* orthorhombic Ca2CuO3 (Immm, no. 71): LDA compression modulus 138 GPa
* orthorhombic SbSBr (Pnma, no. 62): revPBE+D3 atomic volume 25.2 Å^3/atom [lab value: volume = 26.75 Å³/atom (diffraction)]